AsSeCl (#14) / r2SCAN+rVV10 / average volume per atom: 28.1 Å^3/atom
cubic zirconium tungstate (#198) / r²SCAN / average volume per atom: 17.8 Å^3/atom [expt.: volume 17.44 Å³/atom (diffraction)]